TaNbC2 in C2/m, C2/m order; DFT (PBEsol); volume: 11 Å³ per atom
SnGe5Si2 in Cm; GFN1-xTB (tight binding); volume: 24 Å³ per atom
zinc-blende AlP in F-43m; r2SCAN+D3(BJ); volume: 20 Å³ per atom
B2 cesium bromide; SevenNet-l3i5 (machine-learned potential); volume: 42 Å³ per atom
ZnTe in P63mc, at 6 GPa; PET-MAD-S 1.6+D3(BJ) (machine-learned potential); volume: 25 Å³ per atom [observed: ZnTe (F-43m) at ambient pressure: volume 28.22 Å³/atom (diffraction)]
α-TiO in C2/m, +1% biaxial strain in the (001) plane; DFT (PBEsol); volume: 11 Å³ per atom [observed: unstrained TiO (C2/m): volume 10.80 Å³/atom (diffraction)]
tetragonal RbInZr2O6 in I-42m, tetragonal; DFT-LDA; volume: 13 Å³ per atom
ilmenite magnesium metastannate, ordered R-3 structure with 25% unlike-atom pairs; rigid-ion Morse (force field); volume: 11 Å³ per atom
tetragonal Ba2HgCoO4 in P4/mmm, tetragonal; PET-OMat-S (machine-learned potential); volume: 19 Å³ per atom
trigonal CdMgSSe in P3m1, trigonal; DFT (PBE); volume: 26 Å³ per atom
MoSiC2 in P63mc; MACE-MPA-0 (machine-learned potential); volume: 12 Å³ per atom
zinc-blende cadmium oxide; AM05; volume: 16 Å³ per atom [observed: CdO (Fm-3m): volume 12.95 Å³/atom (diffraction)]
YTi2Sn2Sb in P4mm, at 2 GPa; DFT (PBE); volume: 24 Å³ per atom
rhombohedral GeSi4 in R3m, rhombohedral, -1.5% isotropic strain within the (0001) plane; DFT (PBEsol); volume: 20 Å³ per atom
monoclinic WMo3Si8 in C2/m, monoclinic, +1.6% isotropic strain within the (001) plane; DFT (PBEsol); volume: 14 Å³ per atom
InCuOTe in Pmm2; DFT (PBE); volume: 22 Å³ per atom
monoclinic Mg2Cd2Te3Se in C2, monoclinic, -1.5% isotropic strain within the (001) plane; PET-MAD-S 1.6 (machine-learned potential); volume: 32 Å³ per atom
rhombohedral sodium tetrachloroindate in R-3m, rhombohedral, under 1.5 GPa; PBE+D3(BJ); volume: 23 Å³ per atom
trigonal Ta2W4CN5 in P3m1, trigonal; PET-OMat-S (machine-learned potential); volume: 11 Å³ per atom
polar orthorhombic zirconium dioxide, -0.5% isotropic strain within the (001) plane; CHGNet 0.3.0 (machine-learned potential); volume: 12 Å³ per atom [observed: unstrained ZrO2 (Pca21): volume 11.28 Å³/atom (diffraction)]
rhombohedral zinc germanium nitride in R-3m, rhombohedral, +0.5% isotropic strain within the (10-10) plane; DFT (PBEsol); volume: 10 Å³ per atom [observed: unstrained ZnGeN2 (Pna21): volume 11.40 Å³/atom (diffraction)]
Ta2NbMoC4 in Cm; DFT (PBE); volume: 11 Å³ per atom
L10 NiPd in P4/mmm, tetragonal; DFT (PBE); volume: 13 Å³ per atom
monoclinic GeSi2N4 in Pm, monoclinic, -1.5% isotropic strain within the (001) plane; MACE-MPA-0 (machine-learned potential); volume: 11 Å³ per atom